Computed values

1. LaB<sub>2</sub>O<sub>4</sub>Cl (P-1, no. 2), at 4 GPa: GGA-PBEsol volume 13 Å³ per atom; vs experiment: LaB2O4Cl (P-1) at ambient pressure: volume 13.53 Å³/atom (diffraction)